DFT results

Ba3O9SrTa2 (space group P63/mmc), -0.8% biaxial strain in the (10-10) plane; PBEsol; theoretical energy band gap: 3.89 eV
Ge2O8SiSn (space group C2); MACE-MPA-0 (machine-learned potential); enthalpy of formation: -2.01 eV/atom
Ga2CO (space group P3m1), at 7.5 GPa; PBE; volume per atom: 12.2 A^3/atom
Ga3N4Sb (space group Amm2); PBE; density of states N(E) averaged over approximately EF ± 0.2 eV: 0.236 states/eV per atom
ScGa3O6 (space group R3), +0.75% uniaxial strain along [11-20]; PBE; theoretical Eg^dir: 3.191 eV
AgF6Sn (space group P-1), +3% biaxial strain in the (001) plane, other dimensions held; LDA; theoretical energy band gap: 0.00 eV
In2SSb2SeTe4 (space group Imm2); LAK (remark: doubtful: it includes the strain energy of another functional's geometry); enthalpy of formation: -0.05 eV/atom
double perovskite Ba2IrLaO6 (space group R-3); rSCAN; net magnetization: 0.20 μ_B/atom
PtB (platinum monoboride) (space group P63/mmc); r2SCAN+rVV10; volume per atom: 11.2 A^3/atom; vs measured: volume 9.91 Å³/atom (diffraction)
gamma-trisilicon tetranitride (space group Fd-3m); revPBE+D3(BJ) (remark: doubtful: it includes the strain energy of another functional's geometry); relative energy E_rel (reference: P31c structure): 30.59 meV/atom
CuGaS2 (copper thiogallate) (space group P4/mmm), -2.4% uniaxial strain along [001], other dimensions held; LDA; theoretical energy band gap: 0.00 eV; vs measured: unstrained CuGaS2 (chalcopyrite, I-42d): band gap 2.4 eV (300 K)
C6CdCs2FeN6 (space group Fm-3m); PBE; theoretical Eg^dir: 4.043 eV
GaInSe2 (space group P-3m1), +1.2% biaxial strain in the (0001) plane; PBE+D3(BJ); εzz (z normal to the (0001) plane): -0.722 %
C2Ga2P (space group I4/mmm), on the lattice of Ga2BC2; LDA; density of states N(E) averaged over approximately EF ± 0.2 eV: 0.265 states/eV per atom
TaO2F (tantalum dioxide fluoride) (space group P4/mmm); PET-MAD-S 1.6 (machine-learned potential) (remark: without LO-TO splitting); maximum zone-center phonon frequency (no LO-TO splitting): 526 cm-1
rock salt tin(II) selenide (space group Fm-3m), -1.5% uniaxial strain along [001]; PBE; theoretical energy band gap: 0.00 eV; vs measured: unstrained SnSe (orthorhombic GeS type, Pnma): band gap 0.9 eV
MoSi4W (space group Cmmm), -1.5% biaxial strain in the (100) plane; LDA; volume per atom: 12.8 A^3/atom
LaY (space group P63/mmc), at 4 GPa; PBEsol; density of states N(E) averaged over approximately EF ± 0.2 eV: 1.226 states/eV per atom; H − H(P-6m2): -5.13 meV/atom
In2GaPAs2 (space group Imm2); PBEsol; enthalpy of formation: -0.22 eV/atom
CoPtAl5 (space group Cm), on the lattice of CoNiAl5; PBEsol; density of states N(E) averaged over approximately EF ± 0.2 eV: 0.390 states/eV per atom
Ag3Bi2Cs3 (space group P-6m2); LAK (remark: doubtful: it includes the strain energy of another functional's geometry); enthalpy of formation: 0.06 eV/atom
zinc blende indium monoarsenide; PBEsol; unit-cell parameter a: 6.088 angstrom; density: 5.587 g cm⁻³; average nearest-neighbour interatomic distance: 2.636 angstrom; shortest center-to-vertex distance in the In coordination polyhedron: 2.636 angstrom; first-shell In bond distance (max.): 2.636 angstrom; vs measured: a = 6.058 Å (zincblende, ambient conditions), density 5.67 g/cm³ (cubic, 298 K)
AsCaPRu2 (space group I4mm); LDA; density of states N(E) averaged over approximately EF ± 0.2 eV: 0.289 states/eV per atom
C4Nb3Ta (space group Cmmm); PET-MAD-S 1.6 (machine-learned potential); enthalpy of formation: -0.71 eV/atom